DFT-PBEsol predicts that Bi$_{2}$In$_{2}$OS$_{5}$ in No. 1 has a calculated bandgap energy of 1.18 eV.
DFT-HSE06 gives GaO$_{6}$Y$_{3}$ in No. 36 (at 12 GPa) a calculated bandgap energy of 5.74 eV. In the lab, GaO6Y3 (Cmc21) at ambient pressure shows a band gap of 5.49 eV (powder, UV-visible absorption).
DFT-HSE06 gives As$_{6}$Ga$_{5}$In in No. 157 (+1.5% uniaxial strain along [11-20]) a calculated bandgap energy of 0.89 eV.
DD-RSH-CAM gives La$_{3}$LuO$_{6}$ in No. 156 a calculated bandgap energy of 6.63 eV.